Computed values

PBEsol predicts that a neutral vacant yttrium site (VY) (site 1 of 3) in Y5PdAl4 in P4/mmm, No. 123 (40-atom host supercell, chemical potentials taken from the elemental phases) has a formation energy of 1.6 eV.

Measurements on OsSi2 (Cmce) find a band gap of 1.4 eV (thermal activation of high-temperature resistivity). BEEF-vdW gives osmium disilicide in Cmce, No. 64 a calculated largest E_g near the Fermi energy of 0.794 eV and a calculated energy separation between the highest filled and lowest empty states of 0.794 eV.